Calculated properties

| Formula | Symmetry | Case | Functional | Remark | Result | measured |
|---|---|---|---|---|---|---|
| TiSiO4 | P6_3, No. 173 | fixed GeSiO4 cell | PBEsol | - | hole mass (harmonic mean over directions) 2.132 m_e | - |
| Au | Fm-3m | - | LDA | - | volume 16.6 Å³/atom | volume 16.96 Å³/atom (diffraction) |
| wurtzite GaAs | P6_3mc, No. 186 | [0001] axis strained uniaxially by +1.5% | GW (G0W0 from PBE) | - | computed band gap 1.00 eV | GaAs (phase not stated): band gap 1.43 eV (low-temperature grown) |
| ZnGeN2 | R3m, No. 160 | [0001] axis strained uniaxially by +2% | MACE-MPA-0+D3(BJ) (machine-learned potential) | - | volume 12.0 Å³/atom | unstrained ZnGeN2 (Pna21): volume 11.40 Å³/atom (diffraction) |
| ordered GaSe0.5S0.5 | R3m, No. 160 | - | r2SCANh | - | computed band gap 2.03 eV | - |
| Cd2HgF6 | Immm | +2% biaxial strain in the (100) plane | LDA | - | mean electron mass 0.34 m_e | - |
| Zr3SiO8 | Immm, No. 71 | - | PBEsol | - | volume 11.4 Å³/atom | - |
| GeSi2O6 | C222, No. 21 | - | PBE | - | lattice constant a 5.168 Å; lattice constant b 9.104 Å; lattice constant c 5.698 Å; density 2.785 g/cm³; mean distance to the nearest neighbour 1.637 Å; shortest distance from Si to its first shell of neighbours 1.621 Å | - |
| Mg5LaY4 | P4/mmm | -1.5% uniaxial strain along [100] | PBE | - | density of states within about 0.2 eV of the Fermi level 1.230 states/eV per atom; energy relative to the unstrained cell 0.358 meV/atom; uniaxial stress, positive in tension -0.323 GPa | - |
| L12 Pd3Pt | - | - | PET-OMAD-S (machine-learned potential) | - | volume 14.6 Å³/atom | - |
| W2Mo2S5Se3 | - | freestanding sheet, uniaxial strain of +1.2% in the sheet plane, transverse to the shortest primitive vector | r2SCAN | - | hole mass (harmonic mean over directions) 2.517 m_e; energy relative to the unstrained cell 1.625 meV/atom; uniaxial stress, positive in tension 1.506 N/m | - |
| In2GaSb3 | P3m1, No. 156 | - | PET-MAD-S 1.6 (machine-learned potential) | - | energy of formation -0.22 eV/atom | - |
| SiO2 | Ima2 | +1.5% biaxial strain in the (001) plane, other dimensions held | PBE0@PBE | - | computed band gap 8.14 eV | unstrained SiO2 (phase not stated): band gap 9.0 eV (300 K) |
| Al2GaP3 | Cc | - | rev-vdW-DF2 | - | computed smallest direct gap 1.961 eV | - |
| SrMg | Pm-3m, No. 221 | - | PBEsol | without LO-TO splitting | top optical phonon 171 cm-1 | - |
| Sn3Ge2SiN8 | Pm, No. 6 | - | PBE | - | lattice constant a 8.271 Å; lattice constant b 3.252 Å; lattice constant c 8.306 Å; density 5.359 g/cm³; mean distance to the nearest neighbour 1.896 Å; β of the conventional cell 117.1 ° | - |